First-principles data

When C4H5N3O2 (space group P1) (at 8 GPa) is calculated with r2SCAN+D3(BJ)-ATM, the calculated band gap is 1.97 eV.
We ran DFT-r2SCAN on YbMnSb2 (space group P4/nmm) (spins parallel) (remark: 4f moments left out) and found that its density of states N(E) averaged over approximately EF ± 0.4 eV is 0.350 states/eV per atom, its spin polarisation in the vicinity of the Fermi level is -45.54 % and its maximum atom-resolved spin moment is 4.018 μ_B. Experimentally, YbMnSb2 (orthorhombic Pnma) has an ordered moment of 3.17 μB (single crystal, for Mn, single-crystal neutron diffraction).
We ran rVV10 on Fe3GeTe2 (space group P63/mmc) and found that its density of states N(E) averaged over approximately EF ± 0.4 eV is 0.824 states/eV per atom, its spin polarisation in the vicinity of the Fermi level is -20.56 %, its Voigt–Reuss–Hill shear modulus is 22.95 GPa, its VRH Young's modulus is 60.04 GPa, its elastic stiffness coefficient c11 is 139.3 GPa and its elastic stiffness coefficient c12 is 79.02 GPa.
When GaCsSe2 (space group Immm) (at 8 GPa) is calculated with rMS-RPBEl, the strong optical absorption onset E_onset at 10 μm⁻¹ is 3.232 eV, the reflectance (589 nm) is 19.67 %, the optical constant n at 589 nm is 2.594, the k (589 nm) is 0.000, the optical constant n at 193 nm is 2.324 and the k (193 nm) is 2.005.